crystal; symmetry; case; measured; functional; remark; result
ordered Ga0.5Al0.5N; No. 115; external pressure of 7.5 GPa; -; PET-MAD-S 1.6+D3(BJ) (machine-learned potential); -; "isotropic average of the lattice thermal conductivity tensor at 300 K 137.2 W m⁻¹ K⁻¹; κL perpendicular to c at 300 K 156.2 W m⁻¹ K⁻¹; κph ∥ c at 300 K 98.99 W m⁻¹ K⁻¹; κl,avg (300 K, no isotope scattering) 150.0 W m⁻¹ K⁻¹"
GaBP2; No. 160; (0001) in-plane biaxial strain of +2%; -; PET-OMAD-S+D3(BJ) (machine-learned potential); -; "isotropic average of the lattice thermal conductivity tensor at 300 K 43.41 W m⁻¹ K⁻¹; κL perpendicular to c at 300 K 43.69 W m⁻¹ K⁻¹; κph ∥ c at 300 K 42.86 W m⁻¹ K⁻¹; κl,avg (300 K, no isotope scattering) 46.35 W m⁻¹ K⁻¹"
VSrNO2; No. 99; -; -; DFT-r2SCAN; -; "isotropic average of the lattice thermal conductivity tensor at 300 K 7.412 W m⁻¹ K⁻¹; κL perpendicular to c at 300 K 8.873 W m⁻¹ K⁻¹; κl,avg (300 K, no isotope scattering) 7.431 W m⁻¹ K⁻¹"
KNbO3; R-3; -; KNbO3 (orthorhombic, Amm2): thermal conductivity = 4 W/(m K); PET-OMat-S (machine-learned potential); -; "isotropic average of the lattice thermal conductivity tensor at 300 K 3.227 W m⁻¹ K⁻¹; κL perpendicular to c at 300 K 3.938 W m⁻¹ K⁻¹; κph ∥ c at 300 K 1.804 W m⁻¹ K⁻¹; κl,avg (300 K, no isotope scattering) 3.232 W m⁻¹ K⁻¹"
ferroelectric orthorhombic hafnium oxide; -; -; HfO2 (monoclinic, P21/c): thermal conductivity = 1.14 W/(m K); PET-OMAD-S (machine-learned potential); -; "isotropic average of the lattice thermal conductivity tensor at 300 K 10.21 W m⁻¹ K⁻¹; κl,avg (300 K, no isotope scattering) 10.24 W m⁻¹ K⁻¹"
ordered Mg0.8Zn0.2O; No. 139; -; -; DFT-r2SCAN; -; "isotropic average of the lattice thermal conductivity tensor at 300 K 22.23 W m⁻¹ K⁻¹; κL perpendicular to c at 300 K 24.93 W m⁻¹ K⁻¹; κl,avg (300 K, no isotope scattering) 23.29 W m⁻¹ K⁻¹"
orthorhombic mercuric oxide; -; -; -; PET-MAD-S 1.6+D3(BJ) (machine-learned potential); -; "isotropic average of the lattice thermal conductivity tensor at 300 K 5.861 W m⁻¹ K⁻¹; κl,avg (300 K, no isotope scattering) 5.892 W m⁻¹ K⁻¹"
alpha-MgLiP; -; -; -; PET-OMAD-S (machine-learned potential); -; "isotropic average of the lattice thermal conductivity tensor at 300 K 9.400 W m⁻¹ K⁻¹; κl,avg (300 K, no isotope scattering) 9.696 W m⁻¹ K⁻¹"
B3 beryllium selenide; -; -; -; PET-OMat-S (machine-learned potential); -; "isotropic average of the lattice thermal conductivity tensor at 300 K 108.3 W m⁻¹ K⁻¹; κl,avg (300 K, no isotope scattering) 267.4 W m⁻¹ K⁻¹"
AlBN2; No. 160; external pressure of 10 GPa; -; PET-MAD-S 1.6 (machine-learned potential); -; "isotropic average of the lattice thermal conductivity tensor at 300 K 82.30 W m⁻¹ K⁻¹; κL perpendicular to c at 300 K 93.63 W m⁻¹ K⁻¹; κph ∥ c at 300 K 59.62 W m⁻¹ K⁻¹; κl,avg (300 K, no isotope scattering) 84.29 W m⁻¹ K⁻¹"
BSi2P; I-42d; at 4 GPa; -; PET-OMAD-S (machine-learned potential); -; "isotropic average of the lattice thermal conductivity tensor at 300 K 123.1 W m⁻¹ K⁻¹; κL perpendicular to c at 300 K 124.8 W m⁻¹ K⁻¹; κph ∥ c at 300 K 119.6 W m⁻¹ K⁻¹; κl,avg (300 K, no isotope scattering) 131.7 W m⁻¹ K⁻¹"
Mg3ZnSe4; R-3m; at 5 GPa; -; PET-OMat-S (machine-learned potential); -; "isotropic average of the lattice thermal conductivity tensor at 300 K 2.331 W m⁻¹ K⁻¹; κL perpendicular to c at 300 K 2.258 W m⁻¹ K⁻¹; κph ∥ c at 300 K 2.476 W m⁻¹ K⁻¹; κl,avg (300 K, no isotope scattering) 2.361 W m⁻¹ K⁻¹"
BaSrZnN2; I4mm; -; -; DFT-r2SCAN; -; "isotropic average of the lattice thermal conductivity tensor at 300 K 2.537 W m⁻¹ K⁻¹; κL perpendicular to c at 300 K 2.452 W m⁻¹ K⁻¹; κph ∥ c at 300 K 2.705 W m⁻¹ K⁻¹; κl,avg (300 K, no isotope scattering) 2.556 W m⁻¹ K⁻¹"
ordered Ga0.5Al0.5P; No. 115; (001) in-plane biaxial strain of -0.5%; -; PET-OMAD-S (machine-learned potential); -; "isotropic average of the lattice thermal conductivity tensor at 300 K 43.67 W m⁻¹ K⁻¹; κL perpendicular to c at 300 K 45.83 W m⁻¹ K⁻¹; κph ∥ c at 300 K 39.35 W m⁻¹ K⁻¹; κl,avg (300 K, no isotope scattering) 44.61 W m⁻¹ K⁻¹"
Mg6Ca2SrN6; No. 162; -; -; DFT-r2SCAN; -; "isotropic average of the lattice thermal conductivity tensor at 300 K 9.681 W m⁻¹ K⁻¹; κL perpendicular to c at 300 K 10.37 W m⁻¹ K⁻¹; κph ∥ c at 300 K 8.305 W m⁻¹ K⁻¹; κl,avg (300 K, no isotope scattering) 9.834 W m⁻¹ K⁻¹"
rocksalt magnesium selenide; -; uniaxially strained by -0.75% along [111]; -; PET-MAD-S 1.6 (machine-learned potential); -; "isotropic average of the lattice thermal conductivity tensor at 300 K 10.62 W m⁻¹ K⁻¹; κL perpendicular to c at 300 K 10.36 W m⁻¹ K⁻¹; κph ∥ c at 300 K 11.13 W m⁻¹ K⁻¹; κl,avg (300 K, no isotope scattering) 10.94 W m⁻¹ K⁻¹"
zincblende indium nitride; -; -; InN (P63mc): thermal conductivity = 120 W/(m K) (295 K); DFT-PBEsol; -; "isotropic average of the lattice thermal conductivity tensor at 300 K 114.3 W m⁻¹ K⁻¹; κl,avg (300 K, no isotope scattering) 115.7 W m⁻¹ K⁻¹"
c-boron nitride; -; +1.5% [110]/[001] shear strain; unstrained BN (cubic, F-43m): thermal conductivity = 600 W/(m K) (300 K); PET-OMat-S+D3(BJ) (machine-learned potential); -; "isotropic average of the lattice thermal conductivity tensor at 300 K 792.1 W m⁻¹ K⁻¹; κl,avg (300 K, no isotope scattering) 1636 W m⁻¹ K⁻¹"
InGa3N4; P-43m; -; In0.25Ga0.75N (alloy, P63mc): thermal conductivity = 2.8 W/(m K) (film, 608 nm, 295 K, time-domain thermoreflectance); DFT-r2SCAN; -; "isotropic average of the lattice thermal conductivity tensor at 300 K 90.32 W m⁻¹ K⁻¹; κl,avg (300 K, no isotope scattering) 102.0 W m⁻¹ K⁻¹"
PbGeSeTe; R3m; -; -; DFT-PBEsol; doubtful; "isotropic average of the lattice thermal conductivity tensor at 300 K 1.104 W m⁻¹ K⁻¹; κL perpendicular to c at 300 K 1.161 W m⁻¹ K⁻¹; κph ∥ c at 300 K 0.991 W m⁻¹ K⁻¹; κl,avg (300 K, no isotope scattering) 1.110 W m⁻¹ K⁻¹"
ZnBeSeTe; No. 156; external pressure of 1.5 GPa; -; PET-OMat-S (machine-learned potential); -; "isotropic average of the lattice thermal conductivity tensor at 300 K 19.18 W m⁻¹ K⁻¹; κL perpendicular to c at 300 K 21.13 W m⁻¹ K⁻¹; κph ∥ c at 300 K 15.30 W m⁻¹ K⁻¹; κl,avg (300 K, no isotope scattering) 20.86 W m⁻¹ K⁻¹"
cubic diamond (carbon); -; uniaxially strained by +1.2% along [111]; "unstrained C (Fd-3m): thermal conductivity = 2200 W/(m K) (300 K); unstrained C (diamond, Fd-3m): thermal conductivity = 2000 W/(m K) (type I), thermal conductivity = 2000 W/(m K) (293 K)"; PET-OMat-S (machine-learned potential); -; "isotropic average of the lattice thermal conductivity tensor at 300 K 2116 W m⁻¹ K⁻¹; κL perpendicular to c at 300 K 2136 W m⁻¹ K⁻¹; κph ∥ c at 300 K 2076 W m⁻¹ K⁻¹; κl,avg (300 K, no isotope scattering) 2993 W m⁻¹ K⁻¹"
hafnium silicate; No. 141; external pressure of 15 GPa; HfSiO4 (I41/amd) at ambient pressure: thermal conductivity = 11 W/(m K) (polycrystal, 295 K), thermal conductivity = 13.3 W/(m K) (polycrystal, 97.6% dense, 303 K, laser flash and hot disk); PET-OMAD-S (machine-learned potential); -; "isotropic average of the lattice thermal conductivity tensor at 300 K 22.12 W m⁻¹ K⁻¹; κL perpendicular to c at 300 K 22.34 W m⁻¹ K⁻¹; κph ∥ c at 300 K 21.68 W m⁻¹ K⁻¹; κl,avg (300 K, no isotope scattering) 22.29 W m⁻¹ K⁻¹"
γ-Si3N4; Fd-3m; +2.4% uniaxial strain along [001]; "unstrained Si3N4 (P63/m): thermal conductivity = 69 W/(m K) (in the basal plane, 300 K), thermal conductivity = 180 W/(m K) (along c, 300 K); unstrained Si3N4 (β, P63/m): thermal conductivity = 0.3 W/(cm K) (ceramic, 298 K, hot-pressed)"; PET-OMAD-S (machine-learned potential); -; "isotropic average of the lattice thermal conductivity tensor at 300 K 100.6 W m⁻¹ K⁻¹; κL perpendicular to c at 300 K 103.0 W m⁻¹ K⁻¹; κph ∥ c at 300 K 95.79 W m⁻¹ K⁻¹; κl,avg (300 K, no isotope scattering) 103.5 W m⁻¹ K⁻¹"